Task: estimate the DFT-LDA result for VMnAl2 (F-43m).
Answer: atomic volume 12.3 Å3/atom

Task: estimate the r2SCAN+SOC result for stannite Ag₂S₄SiZn.
Answer: atomic volume 20.8 Å3/atom

Q: What does PET-MAD-S 1.6 (machine-learned potential) give for β-Sn3N4 (P63/m)?
A: The atomic volume is 16.8 Å3/atom.

Q: What does DFT (r2SCAN) give for CuGa₂Ta (P4/mmm)?
A: The atomic volume is 14.6 Å3/atom.

Task: estimate the hybrid DFT (HSE06) result for Ba₂CuS₃ (Immm).
Answer: atomic volume 26.9 Å3/atom

Q: What does DFT-LDA give for As₂AuLaZn (P3m1)?
A: The atomic volume is 21.5 Å3/atom.

Q: What does DFT (PBEsol) give for AgCu (Fd3̄m)?
A: The atomic volume is 14.2 Å3/atom.

Task: estimate the hybrid DFT (HSE06) result for AlCu₂ (P3̄m1).
Answer: atomic volume 12.7 Å3/atom

Q: What does rev-vdW-DF2 give for HfBC (P63/mmc)?
A: The atomic volume is 9.3 Å3/atom.

Task: estimate the hybrid DFT (HSE06) result for AgAl₅Ga (P4/mmm).
Answer: atomic volume 17.8 Å3/atom

Task: estimate the MACE-MPA-0 (machine-learned potential) result for HfMgPtZn (F4̄3m) (+0.75% biaxial strain in the (001) plane).
Answer: atomic volume 17.4 Å3/atom

Q: What does WC give for Lu₂S₂Te (Immm)?
A: The atomic volume is 27.2 Å3/atom.

Q: What does rVV10 give for H2Mg2O3 (P-3m1)?
A: The atomic volume is 8.7 Å3/atom.

Task: estimate the DFT (r2SCAN) result for WSe3 (Pbcm).
Answer: atomic volume 41.8 Å3/atom

Task: estimate the SevenNet-l3i5 (machine-learned potential) result for Ge₂MoNi₂Pd (P4mm) (-0.5% uniaxial strain along [001]).
Answer: atomic volume 13.8 Å3/atom

Q: What does DFT (PBEsol) give for ordered Cd₀.₇₅Hg₀.₂₅Te (R3m)?
A: The atomic volume is 34.3 Å3/atom.

Q: What does PET-OMAD-S (machine-learned potential) give for W2Ru2CN (Imm2)?
A: The atomic volume is 11.8 Å3/atom.

Q: What does DFT (r2SCAN) give for CaWSe4 (I41/a)?
A: The atomic volume is 28.2 Å3/atom.

Task: estimate the mBEEF result for AgH₆Rb₂Rh (P3̄m1) (-3% biaxial strain in the (0001) plane).
Answer: atomic volume 15.9 Å3/atom

Q: What does hybrid DFT (HSE06) give for orthorhombic nickel germanide (-1% biaxial strain in the (001) plane)?
A: The atomic volume is 13.0 Å3/atom.
Experiment gives unstrained NiGe (Pnma) a volume of 13.40 Å³/atom (diffraction).

Task: estimate the hybrid DFT (HSE06) result for CaIn2PbI5Br (P1).
Answer: atomic volume 44.3 Å3/atom

Q: What does DFT (r2SCAN) give for ordered Mg₀.₂₅Zn₀.₇₅Te (P3m1)?
A: The atomic volume is 29.8 Å3/atom.

Task: estimate the hybrid DFT (HSE06) result for Au₂CdS₃SeSn (Cm).
Answer: atomic volume 25.8 Å3/atom

Task: estimate the MACE-MPA-0 (machine-learned potential) result for BaBiO₆Pt (P312) (-1% uniaxial strain along [11-20]).
Answer: atomic volume 17.2 Å3/atom

Q: What does r2SCAN-L give for LiO (P42/mnm) (at 3 GPa)?
A: The atomic volume is 9.0 Å3/atom.
Experimentally, LiO (P63/mmc) at ambient pressure has a volume of 8.47 Å³/atom (diffraction).

Task: estimate the DFT (PBEsol) result for CdCl₃Na (Pm3̄m).
Answer: atomic volume 27.1 Å3/atom

Task: estimate the DFT-LDA result for Al₂InN₃ (P3m1).
Answer: atomic volume 11.8 Å3/atom

Q: What does PET-MAD-S 1.6 (machine-learned potential) give for Al₄ScTi₂ (I4/mmm)?
A: The atomic volume is 17.5 Å3/atom.

Q: What does DFT (PBEsol) give for AgTeTl (Cmcm)?
A: The atomic volume is 26.6 Å3/atom.
Experimentally, AgTeTl (Pnma) has a volume of 27.63 Å³/atom (diffraction).

Q: What does MACE-MPA-0 (machine-learned potential) give for AlAuCaSi₂ (I4̄m2) (remark: doubtful: it relaxed to a cell whose proportions differ from the given one's by over 8%)?
A: The atomic volume is 18.3 Å3/atom.

Task: estimate the HISS result for Zn2Cu (P4/nmm) (-1.2% biaxial strain in the (001) plane).
Answer: atomic volume 13.6 Å3/atom

Q: What does PET-OMAD-S (machine-learned potential) give for Hf₂Sb₃Sn (P4̄m2)?
A: The atomic volume is 23.2 Å3/atom.